DFT results

AgCl4In (space group C2/m) / LDA / ΔH_f -1.14 eV per atom
AuBiSe2 (space group P3m1) / PBE+D3(BJ) / ΔH_f 0.03 eV per atom
HfSnO4 (space group I41/a) / MACE-MPA-0+D3(BJ) (machine-learned potential) / volume per atom 11.4 Å³/atom
Al3Cu (space group P4/mmm) / PBE / transverse sound velocity v_t of the polycrystalline aggregate 3.500 km s⁻¹ / θ_D^el 469.8 K
gold monobromide, two-dimensional structure, +1% biaxial strain in its plane / r2SCAN / wavenumber of the lowest-lying optical phonon at the Brillouin zone centre (negative if imaginary) 34.41 cm^-1
GeO4Si (space group Cm), Cm order with 25% unlike pairs / LDA (remark: doubtful: it includes the strain energy of another functional's geometry) / ΔH_f -2.45 eV per atom
GdVO4 (space group I41/amd), -1% biaxial strain in the (001) plane / PBE / magnetization M 1.17 μ_B/atom
zinc metasilicate (space group Ibam) / PBE / volume per atom 14.4 Å³/atom; vs lab value: ZnSiO3 (C2/c): volume 11.05 Å³/atom (diffraction)
NbRu2Ta (space group P4/mmm), +1.5% biaxial strain in the (001) plane / PET-OMAD-S (machine-learned potential) / strain energy E_s 5.977 meV per atom / mean in-plane stress σ_∥ (positive = tensile) 3.807 GPa
CdZnTe2 (space group P3m1), +0.5% biaxial strain in the (0001) plane / r2SCAN0 / theoretical band gap 2.48 eV
Al3PAs2 (space group Imm2) / PET-OMAD-S (machine-learned potential) / compression modulus 72 GPa
In2SSe (space group P-6m2), -1.5% uniaxial strain along [11-20], other dimensions held / PBE+D3(BJ) / mean nearest-neighbour distance 2.588 Å / min. S–1NN distance 2.543 Å / longest center-to-vertex distance in the S coordination polyhedron 2.549 Å
GeSnY (space group Cmcm) / PBE / ΔH_f -0.54 eV per atom
AlInN6Sc4 (space group Pm) / PBEsol (remark: without LO-TO splitting) / ω_max(Γ) 671 cm^-1
O10Si3Sn2 (space group C2) / PBE (remark: doubtful: it relaxed to a cell whose proportions differ from the given one's by over 8%) / directionally averaged hole effective mass (harmonic mean) 2.942 mₑ
CN2Ta2W (space group Amm2), -3% uniaxial strain along [010] / PBE / lattice parameter along the a axis 2.914 Å / cell parameter along the b axis 8.911 Å / unit-cell parameter c 5.254 Å / ρ_calc 14.26 g cm⁻³ / mean nearest-neighbour distance 2.057 Å / min. Ta–1NN distance 2.168 Å